First-principles data

At the DFT-r2SCAN level, the (010) surface of YC (C2/m) (7.0 Å film) shows a surface energy of 1.5 J m⁻². According to PET-OMat-S (machine-learned potential), Ba5Zn3Cd3 (P-6m2) has a cell volume per atom of 35 Å3/atom. At the DFT-r2SCAN level, a Ta_Nb center in Nb2C (diniobium carbide) (Pbcn) (1/16 substitution) shows a density of states N(E) averaged over approximately E_F ± 0.4 eV of 0.468 states/eV per atom. At the HSE06+D3(BJ) level, a neutral Mo vacancy (site 1 of 2) in NbMo2ReS8 (Pmm2) (24-atom cell, from the pure elements) (remark: doubtful: it includes the strain energy of another functional's geometry) shows an E_form of 6.6 eV. According to PET-OMAD-S (machine-learned potential), a V_N^0 center in Ga2NAs (R3m) (28-atom cell, μ_i = μ_i(pure element)) has an E_form of 0.5 eV. At the SOGGA level, Sn3Si2 (Imma) shows a density of states N(E) averaged over approximately E_F ± 0.4 eV of 0.138 states/eV per atom. At the DFT-HSE06 level, SnS (tin monosulfide) (Cmc2_1) shows a computed E_g^dir of 1.576 eV. Experimentally, SnS (alpha-SnS, orthorhombic Pnma) has a smallest direct gap of 1.3 eV (single crystal, 300 K, spectroscopic ellipsometry). According to DFT-r2SCAN, a Nb_Hf center in Hf2Zr3Sb3 (P6_3/mcm) (1/8 substitution) has a ΔE_sub of 0.3 eV.